Simulation summary

Compound	Symmetry	System	observed	Theory	Remark	Volume per atom [Å³/atom]
Nb8Co4SnSb3	Cm	-	-	PET-OMat-S (machine-learned potential)	-	17.7
TaMoSi2C4	P3m1	P3m1 ordering, 40% unlike pairs	-	GGA-PBEsol	-	11.9
LaPdSi2	Cmcm	+1.5% isotropic strain within the (001) plane	-	HSE	-	19.8
Y3Ni2Ag3	P-62m	+1% isotropic strain within the (0001) plane	-	r²SCAN	-	20.5
Sc2GaAlN4	I-4	+3% uniaxial strain along [110]	-	GGA-PBEsol	-	12.5
Hf2SnS4Se2	P3m1	at 1 GPa	-	MACE-MPA-0+D3(BJ) (machine-learned potential)	-	22.1
CdZn3Te4	I-42m	-	-	r²SCAN	-	29.9
Sb2S2Se	Immm	-	-	GGA-PBEsol	-	26.4
RuCo3Si8	Cmmm	-	-	r²SCAN	-	13.1
Cu2ZnSnS3Se	Cc	+1% isotropic strain within the (001) plane	-	PET-MAD-S 1.6 (machine-learned potential)	-	21.0
OsS2Br12	C2/m	-	-	r2SCAN+rVV10	-	31.0
LiCo2IO6	R3	+0.75% isotropic strain within the (10-10) plane	-	CHGNet 0.3.0 (machine-learned potential)	doubtful: the cells may differ in a second way, such as a distortion that only some of them made, so their differences needn't come from the stated change	10.7
TiO2(B)	-	ε_[100] = +1%, uniaxial	unstrained TiO2 (P42/mnm): volume 10.39 Å³/atom (300 K, diffraction)	r²SCAN	-	12.0
CdHg3MgSe5	C2221	-	-	r²SCAN	-	28.8
Y3ScIn4O12	Pm	-	-	r²SCAN	-	12.7
Mo4TaN4	I4/m	-	-	PET-OMat-S (machine-learned potential)	-	10.9
B19 MoRh	Pmma	-2.4% uniaxial strain along [100]	-	r²SCAN	-	14.4
CaTi2In4	I4/mmm	-	-	DFT-LDA	-	20.6
Ag3GeF7	R3m	ε_[11-20] = +1.5%, uniaxial	-	SevenNet-l3i5 (machine-learned potential)	-	13.9
Ti6MoCu	Cmmm	-	-	GGA-PBEsol	doubtful: it relaxed to a cell whose proportions differ from the given one's by over 8%	15.6
Ag2SiS3	P2_1/c	-	-	SevenNet-0 (machine-learned potential)	-	22.5
Sr2RuFeO6	C2/m	-0.5% uniaxial strain along [100]	-	r²SCAN	-	12.1
PdCo3	P63/mmc	spins parallel	-	GGA-PBEsol	-	11.6
IrInF6	R-3m	-	-	r²SCAN	-	18.2